## (10-13)-oriented Hf3BN2 surface (space group P-3m1, #164)
r²SCAN results
surface energy per unit area: 2.0 J m-2

## ordered HgSe0.25S0.75 (space group Pmn21, #31)
r2SCAN+rVV10 results
magnetization M: 0.0 μB/atom

## CoAs2O6 (space group P-31m, #162)
r2SCAN+U results
formation energy of the most stable exchange antisite pair: 4.30 eV

## lithium aluminum disulfide (space group Pna21, #33)
HSE06 results
theoretical bandgap energy: 5.3 eV

## kesterite Ag2ZnGeS4
r²SCAN results
formation energy per atom: -0.5 eV/atom
experiment: Ag2ZnGeS4 (phase not stated): formation enthalpy = -449.2 kJ/mol (298 K)

## (21-30)-oriented Pt2InBi surface (space group P-6m2, #187)
r²SCAN results
surface energy per unit area: 0.9 J m-2

## Ba3Nb2O7 (space group I4/mmm)
r2SCAN+rVV10 results
elongation ratio of the Wulff shape: 1
flatness of the equilibrium crystal habit: 1.85
Wulff area ratio A_{hkl}/A_total for the dominant form: 47 %
Wulff-shape surface energy Σγ_hkl A_hkl/ΣA_hkl: 1.038 J m-2
ΔEf (5 nm particle): -3.003 eV/atom
Wulff crystal sphericity: 0.85

## Sr3GeO (space group Pnma, #62)
HSE06 results
formation energy per atom: -1.5 eV/atom

## vulcanite (copper monotelluride) (space group Pmmn, #59)
LDA results
formation energy per atom: 0.0 eV/atom
experiment: formation enthalpy = -23.19 kJ/mol (powder, 298 K, high-speed emf)

## (001)-oriented CaHfRu6B4 surface (space group Pmmm, #47)
RPBE results
RPBE molecular adsorption energy of N2: -1.12 eV

## Co3Be5 (space group Im-3m, #229)
r²SCAN results
V/N: 8 Å^3/atom

## (100)-oriented Ba4Pd3 surface (space group I-43d, #220)
the study of adsorption in HSE06 (starting from r2SCAN's structures) results
E_ads(H) from HSE06: -0.609 eV
HSE06 adsorption energy of CO: -0.97 eV
HSE06 adsorption energy of H relative to that of CO: 0.36 eV

## CaGd4O7 (space group P-1, #2), helium at an interstitial site
r²SCAN results
binding energy of a single interstitial He atom: -0.60 eV
lattice volume expansion due to a single helium interstitial: 2.1 Å3
net spin moment change of the simulation cell after inserting one helium atom: 0.00 μB

## Mg2VO3 (space group P-3m1), neutral V vacancy
r2SCAN+U results
total magnetic moment difference (cell with one vacancy minus perfect cell): 1.04 μB

## HgSnSbAs (space group Cc, #9)
r2SCAN+rVV10 results
crystal density: 6.89 g/cm^3
formation energy with respect to competing phases: 57 meV atom⁻¹
crystal binding energy relative to isolated atoms: 2.51 eV/atom
Fermi-level density of states: 0.01 per eV per atom

## ScVO4 (space group P2/c)
r²SCAN results
magnetization M: 0.0 μB/atom